DFT results

hybrid DFT (HSE06) gives Hf3TiO8 (I-42m) a theoretical band gap of 5.07 eV. HSE06+D3(BJ) predicts that stannite-type CuZn2GaS4 (+1% uniaxial strain parallel to [001]) has a theoretical band gap of 2.68 eV. GW (G₀W₀@PBE) predicts that KNaSbNbO6 (F-43m) (+3% biaxial (110) strain at constant perpendicular cell length) has a theoretical band gap of 2.94 eV. DFT (LDA) gives Ti4Pt3NiGe4 (R3m) a theoretical band gap of 0.82 eV. HSE06@PBE gives GeSi2N4 (P21/m) a theoretical band gap of 5.43 eV. As measured, CoPt (P4/mmm) has a band gap of 0 eV (metallic, no gap). WC+SOC gives CoPt (Pm-3m) a theoretical band gap of 0.00 eV. Experiment gives unstrained Y2O3 (Ia-3) a band gap of 5.6 eV (approximate value). DFT-PBE predicts that Y2O3 (R-3c) ((0001) plane strained biaxially by +1.5%) has a theoretical band gap of 4.28 eV. GFN1-xTB (tight binding) gives PbSi4C5 (R3m) ((0001) plane strained biaxially by +2.4%) a theoretical band gap of 1.58 eV. PBE+D3(BJ) predicts that PbCuPF (P4/mmm) has a theoretical band gap of 0.00 eV. As measured, MgGeN2 (Pna21) has a band gap of 4.28 eV (film, optical transmittance). HSEsol predicts that MgGeN2 (R-3m) (+0.8% uniaxial strain parallel to [0001]) has a theoretical band gap of 3.33 eV. DFT-PBE predicts that HfTaSiGe (Pmn21) has a theoretical band gap of 0.00 eV. DFT-PBE predicts that Y2Ni2BiSb (R3m) ((0001) plane strained biaxially by +3%) (remark: doubtful: the gap is so narrow that the bands may be crossed or inverted) has a theoretical band gap of 0.07 eV.